DFT results

Q: What does PET-MAD-S 1.6 (machine-learned potential) give for MgZn2S3 in P3m1?
A: The E_f is -1.23 eV atom⁻¹.

In the lab, CdGeP2 (I-42d) shows a volume of 22.15 Å³/atom (diffraction).
Task: estimate the SevenNet-l3i5 (machine-learned potential) result for chalcopyrite CdGeP2 in I-42d.
Answer: cell volume per atom 23.2 Å³/atom